Simulation summary

r2SCAN+rVV10 gives Ba3GeSe5 in Pnma a calculated minimum direct band gap of 1.89 eV.
DFT (r2SCAN) gives Fe7Ge3 in C2/m a C44 of 96.2 GPa, a C55 of 42.7 GPa, a C66 of 107 GPa, a C15 of 15.5 GPa, a C25 of 6.6 GPa and a C35 of -17.7 GPa.
DFT (r2SCAN) gives Li2NpMoO6 in R3 an E(VB) − E(VB−1) in the spin channel of the valence-band maximum of 0.01 eV.
GW (G₀W₀@r2SCAN) predicts that InGa2N3 in Cmc21 has a calculated minimum direct band gap of 2.28 eV, a quasiparticle weight at the valence band maximum of 0.77, a quasiparticle renormalization factor Z at the CBM of 0.81, a calculated electronic band gap Eg with SOC included of 2.28 eV and a calculated lowest direct bandgap including spin-orbit interaction of 2.28 eV.
DFT (r2SCAN) predicts that FeGe3 in P-1 has a cell volume per atom of 16 Å3/atom.
DFT (r2SCAN) predicts that Zr5Si3 in I4/mcm has an ε2 at 0.5 eV excluding the intraband (Drude) term of 106, an ε2 at 0.75 eV excluding the intraband (Drude) term of 45, an ε2 at 1 eV excluding the intraband (Drude) term of 26, an ε2 at 1.25 eV excluding the intraband (Drude) term of 23, an ε2 at 1.5 eV excluding the intraband (Drude) term of 17 and an ε2 at 2 eV excluding the intraband (Drude) term of 18.
hybrid DFT (HSE06) predicts that C12H8Ag3N3O7 in P-1 has a calculated band gap Eg of 3.2 eV.
DFT (r2SCAN) gives Pt2CoGe in Fmmm a formation energy per atom of -0.2 eV/atom.
DFT (r2SCAN) predicts that LaPt2InSi in P4/nmm has an ωp of 4.86 eV, a Fermi-surface rms average of vF of 5.50 ×10⁵ m/s, a ρ·λ of 12.2 ×10⁻¹⁶ Ω m², a lowest plasma frequency ωp of 4.09 eV, a maximum Drude plasma frequency of 5.20 eV and a ρλ along the most favorable axis of 10.6 ×10⁻¹⁶ Ω m².
DFT (r2SCAN) gives La2MgAu4Sn in P-3m1 a formation energy per atom of -0.8 eV/atom.
DFT (r2SCAN) gives PtCu5Au4 in P4/mmm an unscreened Drude ħω_p of 7.30 eV, a lowest unscreened intraband plasma energy over electric-field directions of 7.18 eV, a localised surface plasmon Q factor (−ε1/ε2) for 633 nm light of 0.78, a solar-weighted absorptance of an optically thick sample of 26 %, a visible light transmittance of a 10 nm film of 33 % and a width of the hyperbolic frequency range of 0.00 eV.
DFT (r2SCAN) predicts that V2Mo3Al in C2/m has an ωp of 3.17 eV, a Fermi-surface rms average of vF of 2.81 ×10⁵ m/s, a ρ·λ of 14.6 ×10⁻¹⁶ Ω m², a lowest plasma frequency ωp of 2.65 eV, a maximum Drude plasma frequency of 3.40 eV and a ρλ along the most favorable axis of 12.9 ×10⁻¹⁶ Ω m².
DFT (r2SCAN) predicts that Y2CoSi in P2_1/m has a cell volume per atom of 22 Å3/atom.
DFT (r2SCAN) predicts that NiCuSb2 in P-3m1 has an ε2 at 3 eV excluding the intraband (Drude) term of 12 and an ε2 at 5 eV excluding the intraband (Drude) term of 7.8.
r2SCAN+rVV10 gives RuOF2 in Immm a B/G ratio of 1.62, a longitudinal sound velocity of 5.38 km s⁻¹, a vt of 3.13 km s⁻¹, a mean sound velocity vm of 3.47 km s⁻¹, a Debye characteristic temperature of 453 K and a lower limit of lattice thermal conductivity of 1.2 W/(m·K).
DFT (r2SCAN) gives Ti3ZnN in P6_3/mmc an ωp of 2.64 eV, a Fermi-surface rms average of vF of 3.53 ×10⁵ m/s, a ρ·λ of 25.0 ×10⁻¹⁶ Ω m², a lowest plasma frequency ωp of 2.19 eV, a maximum Drude plasma frequency of 3.37 eV and a ρλ along the most favorable axis of 15.0 ×10⁻¹⁶ Ω m².
DFT (r2SCAN) gives TaMo10 in C2/m an ε2 at 3 eV excluding the intraband (Drude) term of 24 and an ε2 at 5 eV excluding the intraband (Drude) term of 20.
DFT (r2SCAN) predicts that LiNb8O10 in I41/amd has an interband ε2 averaged over 800–2500 nm of 14.
r2SCAN+U gives Ag3Mn4ZrO12 in Im-3 a μ_0M_s of 0.62 T and a spin polarization at the Fermi level of 100 %.
DFT (r2SCAN) gives SrNiCuSi2 in I-4m2 an ε2 at 3 eV excluding the intraband (Drude) term of 12 and an ε2 at 5 eV excluding the intraband (Drude) term of 7.5.
r2SCAN+rVV10 gives Ag2InGeSe4 in Pmn2_1 an electric field gradient (EFG) Vzz at silver nuclei of 2.06 ×10²¹ V/m², an asymmetry parameter of the electric field gradient at Ag of 0.85, an electric field gradient (EFG) Vzz at indium nuclei of 2.75 ×10²¹ V/m², an asymmetry parameter of the electric field gradient at In of 0.08, an absolute value of the nuclear quadrupole coupling constant of indium of 51.4 MHz and a position of the highest-frequency peak in the indium NQR spectrum of 8.56 MHz.
DFT (r2SCAN) predicts that LuFe4B in P6/mmm has an average QTAIM atomic volume of Lu of 14.0 Å³, an average QTAIM atomic volume of Fe of 13.2 Å³ and an average QTAIM atomic volume of B of 9.6 Å³.
DFT (r2SCAN) predicts that AgZnGa2 in P4/mmm has a silver 4d occupation number per atom of 9.8, an EF-referenced center of mass of the occupied Ag 4d partial DOS of -5.56 eV, a zinc 3d occupation number per atom of 10, an EF-referenced center of mass of the occupied Zn 3d partial DOS of -7.94 eV, a gallium 4s occupation number per atom of 1.3 and an EF-referenced center of mass of the occupied Ga 4s partial DOS of -6.13 eV.
r2SCAN+U predicts that InWO4 in Cmmm (remark: Two compounds that might be among its lowest competing phases, W8O21 (from the Materials Project, space group Pbam, with 116 atoms in its primitive cell) and W25O73 (from the Materials Project, space group P2/c, with 196 atoms in its primitive cell), went uncalculated, so the energy above the hull may be too low) has an energy above the convex hull of 0.0 meV atom⁻¹.